{"formula": "Mn2PtPd", "sg": "Pmmm", "xc": "MACE-MPA-0 (machine-learned potential)", "remark": "not the ground state; without LO-TO splitting", "ω_max(Γ) [cm-1]": 236}
{"formula": "cubic Ag₂LiScCl₆", "sg": "#225", "xc": "DFT (PBE)", "remark": "without LO-TO splitting", "ω_max(Γ) [cm-1]": 325}
{"formula": "wurtzite AlN", "sg": "#186", "xc": "PET-OMAD-S (machine-learned potential)", "remark": "without LO-TO splitting", "ω_max(Γ) [cm-1]": 712, "measured": "AlN (F-43m): highest zone-centre phonon = 646 cm⁻¹ (film, infrared spectroscopic ellipsometry)"}
{"formula": "tetragonal BaTiO₃", "xc": "r2SCAN+D3(BJ)", "remark": "without LO-TO splitting", "ω_max(Γ) [cm-1]": 541, "measured": "highest zone-centre phonon = 515 cm⁻¹ (single crystal, Raman)"}
{"formula": "cubic SrMgFeH₆", "sg": "#216", "xc": "DFT (PBEsol)", "remark": "without LO-TO splitting", "ω_max(Γ) [cm-1]": 1752}
{"formula": "trigonal WMoN₂", "sg": "#156", "xc": "DFT (r2SCAN)", "remark": "without LO-TO splitting", "ω_max(Γ) [cm-1]": 724}
{"formula": "tetragonal TaAs", "sg": "#109", "case": "under biaxial strain of +1.5% in the (110) plane", "xc": "PET-OMat-S (machine-learned potential)", "remark": "without LO-TO splitting", "ω_max(Γ) [cm-1]": 252, "measured": "TaAs (I41md): highest zone-centre phonon = 261 cm⁻¹ (at room temperature, by polarised Raman scattering, on a single crystal)"}
{"formula": "HfNiSn half-Heusler", "xc": "DFT (r2SCAN)", "remark": "without LO-TO splitting", "ω_max(Γ) [cm-1]": 228}
{"formula": "hexagonal WMoSe₄", "sg": "#187", "case": "under biaxial strain of +1% in the (0001) plane", "xc": "PBE+D3(BJ)", "remark": "without LO-TO splitting", "ω_max(Γ) [cm-1]": 346}
{"formula": "trigonal Mo₂Se₃Te", "sg": "#156", "case": "under biaxial strain of +1.6% in the (0001) plane", "xc": "PBE+D3(BJ)", "remark": "without LO-TO splitting", "ω_max(Γ) [cm-1]": 338}
{"formula": "tetragonal NaLaTi₂O₆", "sg": "#121", "xc": "DFT (PBEsol)", "remark": "without LO-TO splitting", "ω_max(Γ) [cm-1]": 818}
{"formula": "beta-Sn₃N₄", "xc": "SevenNet-0 (machine-learned potential)", "remark": "without LO-TO splitting", "ω_max(Γ) [cm-1]": 704}
{"formula": "orthorhombic In₂GaP₃", "sg": "#44", "xc": "PET-OMAD-S+D3(BJ) (machine-learned potential)", "remark": "without LO-TO splitting", "ω_max(Γ) [cm-1]": 371}
{"formula": "half-Heusler YPtBi", "case": "+1.6% axial strain in the [001] direction", "xc": "PW91", "remark": "without LO-TO splitting", "ω_max(Γ) [cm-1]": 154}
{"formula": "cubic CaSO₄", "sg": "#216", "xc": "DFT (PBE)", "remark": "without LO-TO splitting", "ω_max(Γ) [cm-1]": 1070, "measured": "CaSO4 (Cmcm): highest zone-centre phonon = 1160 cm⁻¹ (Raman)"}
{"formula": "rock-salt VC", "sg": "#225", "xc": "PET-OMAD-S (machine-learned potential)", "remark": "without LO-TO splitting", "ω_max(Γ) [cm-1]": 570}
{"formula": "orthorhombic MnFe₃", "sg": "#65", "xc": "SevenNet-l3i5 (machine-learned potential)", "remark": "without LO-TO splitting", "ω_max(Γ) [cm-1]": 167}
{"formula": "Hf3TaTi4Si8", "sg": "Pm", "xc": "PET-OMat-S (machine-learned potential)", "remark": "without LO-TO splitting", "ω_max(Γ) [cm-1]": 425}
{"formula": "rhombohedral TiInO₃", "sg": "#161", "xc": "SevenNet-l3i5 (machine-learned potential)", "remark": "without LO-TO splitting", "ω_max(Γ) [cm-1]": 575}
{"formula": "NaCuSe", "sg": "P4/nmm", "case": "+2% uniaxial strain along [110], other dimensions held", "xc": "CHGNet 0.3.0 (machine-learned potential)", "remark": "without LO-TO splitting", "ω_max(Γ) [cm-1]": 137}
{"formula": "tetragonal TiVO₄", "sg": "#119", "xc": "PET-OMat-S (machine-learned potential)", "remark": "without LO-TO splitting", "ω_max(Γ) [cm-1]": 594}
{"formula": "Hg7S2Se5", "sg": "R3m", "xc": "Stillinger-Weber (force field)", "remark": "without LO-TO splitting", "ω_max(Γ) [cm-1]": 338}
{"formula": "rock-salt AlAs", "sg": "Fm-3m", "xc": "DFT (PBEsol)", "remark": "without LO-TO splitting", "ω_max(Γ) [cm-1]": 195, "measured": "AlAs (zinc blende, F-43m): highest zone-centre phonon = 363 cm⁻¹ (Raman)"}
{"formula": "HfSiTe", "case": "atomically thin sheet", "xc": "WC", "remark": "without LO-TO splitting", "ω_max(Γ) [cm-1]": 321}